When Hf3TiCN3 (space group P4mm) is calculated with rSCAN, the average DOS within approximately ±0.2 eV of the Fermi level is 0.309 states/eV per atom.
We ran PBEsol on BaPbTi2O6 (space group Amm2) and found that its conduction-band effective mass is 0.75 m₀.
When NaBS2 (space group Pmc2_1) (constrained to the AgBS2 lattice) is calculated with rev-vdW-DF2, the average nearest-neighbor distance is 1.999 angstrom and the ⟨d⟩ from the Na site to its 5 NNs is 2.633 angstrom.
We ran r2SCAN+rVV10 on SnGeTe4 (space group P-3m1) and found that its average volume per atom is 29.0 Å³/atom.
We ran HSE06@PBE on AlCl3 (space group C2/m) (-1.5% biaxial strain parallel to (001)) and found that its theoretical E_g is 6.59 eV.
We ran MACE-MPA-0 (machine-learned potential) on IrPt2PdSi4 (space group Pm) and found that its bulk elastic modulus is 187 GPa.
We ran PET-OMat-S (machine-learned potential) on La2CoSiO6 (space group P4/mmm) and found that its bulk elastic modulus is 154 GPa.
When rhombohedral perovskite BiAlO3 (under an applied pressure of 2.5 GPa) is calculated with PET-OMat-S (machine-learned potential), the average volume per atom is 11.2 Å³/atom.
When Cr5Cu4Ge4 (space group I4/m) is calculated with PBE, the E_form is 0.08 eV atom⁻¹.
We ran PW91 on rhombohedral GeSe and found that its average volume per atom is 23.7 Å³/atom. Measurements on GeSe (Pnma) find a volume of 22.57 Å³/atom (diffraction).
When rhombohedral V2O3 is calculated with HSE06, the highest spin moment of any atom is 1.468 Bohr magnetons. Measurements on it find an ordered moment of 1.2 μB (for V).
When HfZrO4 (space group R-3m) is calculated with PBE, the theoretical E_g is 3.48 eV.
When In2Al2P3Bi (space group Pm) is calculated with LDA, the average volume per atom is 24.8 Å³/atom.
When double perovskite Sr2CuTeO6 (+2.4% biaxial strain parallel to (001)) is calculated with MACE-MPA-0 (machine-learned potential), the average volume per atom is 13.1 Å³/atom. Experiment gives unstrained Sr2CuTeO6 (I4/m) a volume of 12.49 Å³/atom (diffraction).
We ran PET-OMat-S (machine-learned potential) on AuSbTe2 (space group R3m) and found that its average volume per atom is 35.4 Å³/atom.
When CrMoN2 (space group P3m1) is calculated with PBE, the net spin moment is 0.42 μB/atom.
We ran PET-OMat-S (machine-learned potential) on ordered Sn0.5Ge0.5O2 (space group P2_1/c) (-0.5% biaxial strain parallel to (001)) and found that its ΔE vs. the undeformed cell is 0.523 meV per atom and its average of the two in-plane principal stresses (tension taken as positive) is -1.524 GPa.
We ran PBEsol on Ta3Mo3Ga2C4 (space group P3m1) and found that its average volume per atom is 12.5 Å³/atom.
We ran PET-OMat-S (machine-learned potential) on a 2D slab of TaSe2 (remark: without LO-TO splitting) and found that its highest phonon wavenumber at q = 0 (without LO–TO splitting) is 249 cm⁻¹.
When KSrHfBiO6 (space group P4/nmm) is calculated with SevenNet-0 (machine-learned potential), the average volume per atom is 14.8 Å³/atom.
When a 2D slab of WMo2S6 (isotropic in-plane strain of +1.6%) is calculated with rev-vdW-DF2, the E_vac − E_VBM is 5.77 eV.
When TaWMoSi6 (space group Cm) is calculated with PBEsol, the average DOS within approximately ±0.2 eV of the Fermi level is 0.254 states/eV per atom.
We ran PBEsol on MnFePd3Ni3 (space group Amm2) (-1.5% biaxial strain in the (001) plane) and found that its average DOS within approximately ±0.2 eV of the Fermi level is 0.672 states/eV per atom, its spin polarisation near the Fermi level is -41.46 %, its highest spin moment of any atom is 3.488 Bohr magnetons, its ΔE vs. the undeformed cell is 5.316 meV per atom and its average of the two in-plane principal stresses (tension taken as positive) is -4.271 GPa.
When Sr2ZrRuO6 (space group I4/m) (uniaxially strained by +2% along [001], zero transverse strain) is calculated with PBE, the average DOS within approximately ±0.2 eV of the Fermi level is 0.281 states/eV per atom, the spin polarisation near the Fermi level is -99.16 %, the highest spin moment of any atom is 1.411 Bohr magnetons, the ΔE vs. the undeformed cell is 4.895 meV per atom and the uniaxial stress (tension positive) is 5.924 GPa.
We ran PBE+U on LaV3O9 (space group P21/m) and found that its cell parameter a is 5.079 angstrom, its cell parameter along the b axis is 9.632 angstrom, its lattice parameter c is 7.518 angstrom and its interaxial angle β in the conventional cell is 99.70 degrees. In the lab, it shows a = 4.949, b = 9.547, c = 7.411 Å (single crystal, single-crystal X-ray diffraction, on the paper's own axes).
We ran PBE on rhombohedral Al4C3 (+1.5% biaxial strain parallel to (0001)) (remark: without LO-TO splitting) and found that its highest phonon wavenumber at q = 0 (without LO–TO splitting) is 848 cm⁻¹. When Al4C3 (R-3m) is measured, the highest zone-centre phonon is 864 cm⁻¹ (the highest of six Raman-active modes, at room temperature, by Raman spectroscopy, on a powder).
When PtCu2Al (space group R3m) is calculated with r2SCAN, the E_form is -0.45 eV atom⁻¹.
We ran PBEsol on Zr2GeSiO8 (space group P-4m2) and found that its average volume per atom is 24.5 Å³/atom.
When Sr4Bi3 (space group I-43d) (uniaxially strained by +2.4% along [111], zero transverse strain) is calculated with PBEsol (remark: doubtful), the average DOS within approximately ±0.4 eV of the Fermi level is 0.552 states/eV per atom.
When Hf2SSe3 (space group P3m1) (-2% biaxial strain in the (0001) plane) is calculated with MACE-MPA-0+D3(BJ) (machine-learned potential), the wavenumber of the lowest-lying optical phonon at the Brillouin zone centre (negative if imaginary) is 24.79 cm⁻¹.
We ran PW91 on Ca2Pb3Si3 (space group P-4m2) and found that its average DOS within approximately ±0.2 eV of the Fermi level is 0.369 states/eV per atom.
When InGaSn2O6 (space group R3) is calculated with PBE, the hole effective mass m_h* harmonically averaged over directions is 1.879 m₀.